Computed values

Formula, Symmetry, Case, Functional, Remark, Calculated min. direct gap [eV], lab value
KBiO2, R-3m, -, HSE06@PBE, -, 2.886, -
Ge3Si5, P3m1, -1% biaxial strain in the (0001) plane, HSE06, -, 1.448, -
GeZrO4, Cmmm, -, GW (G0W0@LDA), -, 3.129, -
β-tin(II) sulfide, -, +0.8% axial strain in the [001] direction, PBE0@PBE, doubtful, 1.955, "unstrained SnS (orthorhombic puckered-layer (Pmcn), Pnma): smallest direct gap 1.28 eV (300 K, polarized reflection/transmission)"
ordered In0.2Al0.8Sb, R3m, P = 2 GPa, PBE0, -, 2.264, -
SrC2N2Se2, C2/c, -, HSE06@PBE, -, 4.510, -
Mg2ZnO3, P-6m2, -1.2% axial strain in the [1-100] direction, PBE, -, 2.300, -
hafnium tetrachloride (HfCl4), P2/c, sheared by +4.5% between the [010] and [001] axes, HSE06@PBE, -, 5.410, -
ZrSi4C5, P3m1, -, HSE06@PBE, -, 1.873, -
lutetium niobate (LuNbO4), P-4m2, -, LDA (VWN), -, 1.994, -
SnGeO4, P-3m1, +1% biaxial strain in the (0001) plane, HSE06, -, 2.789, -
Y2Al3BN6, Cm, at 3 GPa, HSEsol, -, 3.365, -
Ga4Al2P5As, Pmm2, -0.5% axial strain in the [010] direction, PBE0@PBE, -, 2.869, -
In4TeSe2S, P3m1, -, PBE+D3(BJ), -, 0.306, -
ordered AlP0.5Sb0.5, P3m1, -, PBEsol+D3, -, 0.318, -
AlN, P-6m2, -, LDA, -, 1.778, "AlN (F-43m): smallest direct gap 5.93 eV (film, spectroscopic ellipsometry)"
AlYO3, P3m1, P = 2 GPa, HSE06@PBE, -, 4.949, -
GeBi2SeTe3, R3m, -, HSE06, "doubtful: the step to a band edge, which was taken from another method's bands, may not hold here", 0.397, -
MgPbN2, R-3m, -, r2SCAN, -, 0.909, -
ordered GeS0.75Se0.25, -, "2D form, fixed Sn4S3Se cell", HSE06, -, 1.917, -
GaAl2P2Sb, P3m1, -, r2SCAN, -, 0.307, -
NbNO, I4_1md, P = 16 GPa, PBE0@PBE, -, 3.383, NbNO (P21/c): band gap 2.1 eV (film)
ordered InP0.25Sb0.75, P-4m2, -, r2SCAN, doubtful: the gap is so narrow that the bands may be crossed or inverted, 0.034, -
zinc blende gallium(III) nitride, -, -, GW (G0W0@PBE), -, 2.413, "band gap 3.3 eV (zincblende, low temperature)"